First-principles data

Sr2CaRh (space group Pnma) by r2SCAN -> bulk modulus B 26 GPa
Ti2TcFe (space group Fm-3m) by r2SCAN -> net spin moment 0.1 μB/atom
Hg2CdTeSe2 (space group Cmc21), (100) facet by r2SCAN+rVV10 -> surface energy γ 0.3 J/m2
CdAlSbTe (space group Pmn21), (010) surface by r2SCAN+rVV10 -> surface energy γ 0.3 J/m2
Nb3Al2C (space group P4132), interstitial C by r2SCAN -> C binding energy (one added atom) -1.74 eV, relaxation volume of one C interstitial 6.3 Å³, change in total magnetization of the cell upon insertion of one C atom 0.00 μB
ordered Mg0.5Zn0.5O (space group Pna21) by HSE06 -> Nv*K* (electrons, HSE06) 1, smallest principal electron effective mass (HSE06) 0.33 m_0, me* (HSE06, heaviest direction) 0.33 m_0, assured HSE06 conduction-band complexity factor 1, assured electron DOS mass mde calculated with the HSE06 hybrid functional 0.33 m_0, minimum direct CB1–CB2 splitting near the CBM (HSE06, up to 5 eV) 4.04 eV
GdFe2Si2 (space group I4/mmm) by r2SCAN -> formation energy -0.5 eV/atom
NiPd2Te2 (space group Ibam), (110) facet, slab: large by r2SCAN -> r2SCAN-calculated oxygen adsorption energy ΔE_O 1.862 eV
Na2TaNiSe4 (space group C2/c) by HSE06 -> theoretical minimum direct energy gap 2.45 eV, theoretical Eg (with SOC) 2.45 eV
Sc3MgIn (space group Cmcm), (010) facet by r2SCAN -> surface energy γ 1.1 J/m2
Ba2LaNbO6 (space group C2/m) by HSE06 -> theoretical minimum direct energy gap 4.67 eV
Rb2HgSe2 (space group Ibam), neutral Se vacancy, Se-rich by r2SCAN+rVV10 -> E_form 2.0 eV
Ca2Rh2As (space group C2/c) by r2SCAN -> shear modulus 33 GPa, Young's modulus 88 GPa
LaYMg6 (space group R-3m), (01-18) facet by r2SCAN (remark: on (01−18), with the saddle 0.18 eV below the gas) -> energy barrier for dissociating gaseous H2 on the surface (r²SCAN) 0 eV
NaV3O7 (space group C2), (20-1) facet by r2SCAN (remark: may be polar) -> surface energy γ 0.8 J/m2
CsTmCdTe3 (space group Cmcm) by HSE06 (remark: 4f levels left out) -> theoretical band gap 2.3 eV [experiment: band gap = 2.01 eV (orthorhombic)]
CaFe2O4 (space group Cmcm) by r2SCAN+U -> μ0M 0.00 T, FM stabilisation energy against the most favourable competing order -110 meV per magnetic atom
YCu9Sn2 (space group P4/mbm) by r2SCAN -> shear modulus 57 GPa, Young's modulus 149 GPa
NdMnO3 (space group Pnma), (001) surface by r2SCAN -> surface energy γ 1.2 J/m2
Tb2NiRh2 (space group Cmce), (010) facet, spin-paired calculation by r2SCAN -> surface energy γ 1.6 J/m2
Ce2WC2 (space group P42/mnm) by r2SCAN -> volume per atom 17 Å³ per atom
Na3Ba7Ir2 (space group Cmmm) by r2SCAN -> density 4.00 g/cm³, energy above the lowest-energy combination of other phases 8 meV atom⁻¹, cohesive energy (E_coh) 2.80 eV/atom, electronic density of states at the Fermi level N(EF) 0.75 per eV per atom
ZrMnSi2 (space group Immm) by r2SCAN -> net spin moment 0.0 μB/atom
monoclinic NiP2 (space group C2/c) by r2SCAN -> density 4.55 g/cm³, energy above the lowest-energy combination of other phases 20 meV atom⁻¹, cohesive energy (E_coh) 4.22 eV/atom [experiment: density = 4.62 g/cm³]
KLiS (space group P63/mmc) by r2SCAN -> net spin moment 0.0 μB/atom
GeSb4Se7 (space group P-3m1) by r2SCAN+D4 -> density 5.81 g/cm³, energy above the lowest-energy combination of other phases 28 meV atom⁻¹
La3AgSiS7 (space group P63) by r2SCAN -> volume per atom 23 Å³ per atom [experiment: volume = 22.67 Å³/atom (293 K, diffraction)]
double perovskite Ba2CaTeO6 by HSE06 -> theoretical minimum direct energy gap 5.28 eV
V20BeSi4C7 (space group Cmm2), (010) surface by r2SCAN -> WF 4.7 eV
rock-salt NbC (space group Fm-3m) by r2SCAN+rVV10 -> volume per atom 11 Å³ per atom [experiment: volume = 11.16 Å³/atom (diffraction)]
rhombohedral GeTe by HSE06 with spin-orbit coupling where it matters, at 300 K -> hole density-of-states effective mass (HSE06) 0.83 m_0
Ge4SiSe6 (space group Cc), (100) surface by r2SCAN+rVV10 -> surface energy γ 0.3 J/m2